Calculated properties

crystal & space group & theory & remark & mean atomic volume [Å³ per atom] & measured \\
\hline
MgAg2SiTe4 & C2 & DFT-LDA & - & 29.6 & - \\
Ge3Sn3N8 & P-6 & PET-MAD-S 1.6 (machine-learned potential) & - & 14.3 & - \\
Ca2Ti3O8 & C2/m & PET-OMat-S+D3(BJ) (machine-learned potential) & - & 12.3 & - \\
rutile WO$_{2}$ & #136 & PET-OMAD-S (machine-learned potential) & - & 11.0 & WO2 (P21/c): volume = 11.09 Å³/atom (diffraction) \\
triclinic PdPtSe$_{2}$S$_{2}$ & #2 & MACE-MPA-0 (machine-learned potential) & doubtful: it relaxed to a cell whose proportions differ from the given one's by over 8% & 24.7 & - \\
rhombohedral CuInSn$_{2}$O$_{6}$ & #146 & r2SCAN meta-GGA & - & 12.4 & - \\
cubic K$_{3}$RbCd$_{4}$Cl$_{12}$ & #229 & MACE-MPA-0 (machine-learned potential) & - & 29.3 & - \\
cubic Zn$_{3}$CdS$_{4}$ & #215 & Stillinger-Weber (force field) & - & 21.1 & - \\
tetragonal InTe & #140 & PET-OMat-S (machine-learned potential) & - & 33.8 & InTe (Fm-3m): volume = 29.22 Å³/atom (diffraction) \\
LaSnPb2 & P4/mmm & PBE+D3(BJ) & - & 28.5 & - \\
cubic Au & #225 & DFT-LDA & - & 16.8 & volume = 16.88 Å³/atom (293 K, diffraction) \\
monoclinic InBiSc$_{2}$Te$_{6}$ & #6 & PET-MAD-S 1.6+D3(BJ) (machine-learned potential) & - & 31.1 & - \\
normal spinel Mg2SnO4 & Fd-3m & GGA-PBE & - & 11.9 & - \\
tetragonal InLiO & #123 & DFT-LDA & - & 12.7 & - \\
rhombohedral Li$_{3}$AgH$_{4}$F$_{8}$ & #166 & vdW-DF2 & - & 10.7 & - \\
tetragonal TaBi & #109 & SevenNet-0 (machine-learned potential) & - & 24.0 & - \\
cubic YF$_{3}$ & #221 & GGA-PBE & - & 21.0 & YF3 (Pnma): volume = 11.96 Å³/atom (diffraction) \\
monoclinic InGa$_{3}$N$_{4}$ & #8 & PET-MAD-S 1.6+D3(BJ) (machine-learned potential) & - & 12.2 & - \\
orthorhombic TaNb$_{3}$N$_{4}$ & #44 & GGA-PBEsol & - & 10.4 & - \\
rhombohedral CaTiO$_{3}$ & #148 & r2SCAN meta-GGA & - & 12.2 & CaTiO3 (Pnma): volume = 11.18 Å³/atom (298 K, diffraction) \\
tetragonal BaPtSi$_{3}$ & #107 & PET-OMAD-S (machine-learned potential) & - & 19.2 & - \\
rhombohedral GeIn$_{2}$Te$_{4}$ & #160 & rev-vdW-DF2 & - & 30.0 & - \\
tetragonal Cs$_{2}$AgInClF$_{5}$ & #107 & r2SCAN meta-GGA & - & 20.6 & - \\
orthorhombic GaAlAsP & #24 & GFN1-xTB (tight binding) & - & 22.2 & - \\